NiSnSb2S6 (space group P21/c), non-spin-polarized by r2SCAN+rVV10 → volume 21.9 Å³ per atom
Sr2ZnI6 (space group P21/c) by r²SCAN → magnetic moment 0.00 μB per atom
CuMgMo2N3 (space group P2/m) by r²SCAN → density 7.53 g/cm³, energy above competing phases 61 meV/atom, cohesive energy 5.17 eV/atom, states at Fermi level 0.18 per eV per atom
Be2(BO3)(OH) (space group C2) by r2SCAN+rVV10 → formation energy -2.53 eV per atom
SrHg2As2 (space group P-3m1) by r2SCAN+rVV10 → shear modulus 18 GPa, Young's modulus 50 GPa
Sc4CS4 (space group P-1) by r²SCAN → density 3.30 g/cm³, energy above competing phases 5 meV/atom, cohesive energy 5.88 eV/atom, states at Fermi level 0.29 per eV per atom
CaBi2SiO6 (space group Cc) by r²SCAN → density 6.70 g/cm³, energy above competing phases 24 meV/atom, cohesive energy 5.10 eV/atom
Sr2Ca3O5 (space group C2/m) by r²SCAN → computed band gap 3.85 eV
NiZn2Al (space group Pmma) by r²SCAN → density 6.93 g/cm³, energy above competing phases 36 meV/atom, cohesive energy 3.12 eV/atom, states at Fermi level 0.30 per eV per atom
CsAuI4O12 (space group P-1) by r2SCANh → formation energy -0.41 eV per atom
LaCuO3 (space group Pm-3m), (310) surface plane by r²SCAN (remark: perhaps lowered by a distortion) → surface energy 1.41 J/m²
CaBi2ZrS6 (space group C2/c) by r²SCAN → computed least direct gap 2.16 eV
SrGaRuO5 (space group C2/c) by HSE → computed least direct gap 2.46 eV
strontianite (strontium carbonate) (space group Pnma) by r2SCAN, at 300 K with vibrations → volume at 300 K with vibrations by r2SCAN 13.19 Å³ per atom; vs experimental value: volume = 12.84 Å³/atom (diffraction)
Cr2NbO6 (space group P42/mnm) by r2SCAN+U → magnetic moment 0.56 μB per atom
Y4MnN5 (space group Cmcm) by r²SCAN → density 5.86 g/cm³, energy above competing phases 231 meV/atom, cohesive energy 5.82 eV/atom
Ag2HfIrO5 (space group Cmc21) by r²SCAN → volume 13.0 Å³ per atom
W3Co2Al (space group P2/c) by r²SCAN → formation energy -0.11 eV per atom
Ga2O3 (space group I4/m), (110) surface by r²SCAN → surface energy 0.64 J/m²
CuPtS2 (space group P-4m2) by r2SCAN+rVV10 → volume 17.7 Å³ per atom
LiCl (space group F-43m) by r2SCAN+rVV10 → bulk modulus 28 GPa; vs experimental value: LiCl (Fm-3m): bulk modulus = 29.8 GPa
LaCr2Si2 (space group I4/mmm) by r²SCAN → volume 18.7 Å³ per atom
ReFeNi2 (space group Cmcm) by r²SCAN → volume 11.7 Å³ per atom
Tl2Ge2S5 (space group C2/c), (001) surface by r²SCAN → ionization energy 6.27 eV
W2Si5 (space group I4/mmm), non-spin-polarized by r²SCAN → volume 14.0 Å³ per atom
Fr2Te (space group Fm-3m) by r²SCAN → magnetic moment 0.00 μB per atom
YFeSiH (space group P4/nmm) by r²SCAN → shear modulus 65 GPa, Young's modulus 160 GPa
2H-WTe2 (space group P63/mmc), (0001) surface by r2SCAN+rVV10 → surface energy 0.20 J/m²
NiTiB6N6F6 (space group P312) by HSE → computed least direct gap 1.73 eV
ErH2Cl (space group P-3m1), non-spin-polarized by r2SCAN+rVV10 → density 6.15 g/cm³
Ba3LaCuAs4 (space group P2/c) by r²SCAN → formation energy -1.24 eV per atom
CoRhS3 (space group R-3), (01-12) surface plane, non-spin-polarized by r²SCAN → ionization energy 5.42 eV